Q: What does r2SCAN+rVV10 give for HfU₂Rb₃Te₆ (space group C2/m)?
A: The DOS(E_F) (with SOC) is 0.30 per eV per atom.

Task: estimate the r²SCAN result for Sc2Mg3In (space group Fmmm).
Answer: d_NN(Mg–In) 2.84 Å, nearest-neighbour Mg–Mg distance 2.84 Å and nearest-neighbour Sc–Sc distance 3.20 Å

Task: estimate the r²SCAN result for VFeRh2 (space group P4/mmm).
Answer: logarithmic volume derivative of the magnetic moment 1.38 and bulk modulus −V(∂P/∂V) 213 GPa

Q: What does r2SCAN+rVV10 give for TiBaS₃ (space group P2₁/m)?
A: The d_NN(Ti–S) is 2.21 Å and the d_NN(Ba–S) is 3.20 Å.

Task: estimate the r2SCAN+rVV10 result for Y2CuTe (space group Cmcm).
Answer: theoretical band gap including spin-orbit coupling 0.00 eV

Task: estimate the HSE06 result for Mn₂Ti₃SbP₆O₂₄ (space group R3).
Answer: maximum absolute site-projected moment within Mn spheres 4.41 μ_B and maximum absolute site-projected moment within Ti spheres 0.71 μ_B

Q: What does r²SCAN give for KSbF₄ (space group Pmmn)?
A: The V/N is 17.6 Å^3/atom.
In experiments on KSbF4 (Pmmn), the volume is 17.86 Å³/atom (diffraction).

Task: estimate the r²SCAN result for ZnAg₂Sc₃ (space group P4/mmm).
Answer: Sc 3d PDOS per atom integrated over occupied states 1.9, barycentre of the filled part of the Sc 3d band referenced to the Fermi energy -1.68 eV, Ag 4d PDOS per atom integrated over occupied states 9.7, barycentre of the filled part of the Ag 4d band referenced to the Fermi energy -5.37 eV, Zn 3d PDOS per atom integrated over occupied states 9.9 and barycentre of the filled part of the Zn 3d band referenced to the Fermi energy -7.23 eV

Task: estimate the r2SCAN + spin-orbit coupling result for Rb2KInH6 (space group Fm-3m).
Answer: valence-band spin splitting 0.00 meV, α (VB spin splitting) 0.00 eV Å, magnitude of the conduction-band spin splitting 0.00 meV and coefficient α of the linear-in-k spin splitting in the conduction band 0.00 eV Å

Q: What does r2SCAN+rVV10 give for TaIn₂Cl₆ (space group I4/mmm)?
A: The magnetic moment is 0.00 μ_B/atom.

Task: estimate the r²SCAN result for ZnPd₇Ca₂P₃ (space group I4̄m2).
Answer: absorptive part of the interband relative permittivity at 0.5 eV 36, absorptive part of the interband relative permittivity at 0.75 eV 40, absorptive part of the interband relative permittivity at 1 eV 53, absorptive part of the interband relative permittivity at 1.25 eV 35, absorptive part of the interband relative permittivity at 1.5 eV 24 and absorptive part of the interband relative permittivity at 2 eV 15

Task: estimate the r²SCAN result for ZnLu₂O₄ (space group C2/m).
Answer: mean atoms-in-molecules (AIM) basin volume for Lu 11.8 Å3, mean atoms-in-molecules (AIM) basin volume for Zn 13.2 Å3 and mean atoms-in-molecules (AIM) basin volume for O 14.0 Å3

Q: What does r2SCAN+rVV10 give for Na₆SbP (space group P6̄m2)?
A: The hull distance is 19 meV atom⁻¹, the cohesion energy is 2.14 eV/atom, the density is 2.33 g/cm3 and the formation energy with SOC is -0.493 eV/atom.

Q: What does r²SCAN give for Sr2Ru12P7 (space group P-6)?
A: The d_NN(Ru–P) is 2.20 Å and the d_NN(Sr–P) is 2.99 Å.

Task: estimate the r²SCAN result for V₄Hf₉S (space group P6₃/mmc).
Answer: V/N 19.0 Å^3/atom

Task: estimate the HSE06 result for paraelectric hexagonal MnYO₃ (space group P6₃/mmc).
Answer: theoretical min. direct gap 2.57 eV
In experiments on MnYO3 (P63cm), the optical gap is 1.35 eV (powder, absorption edge).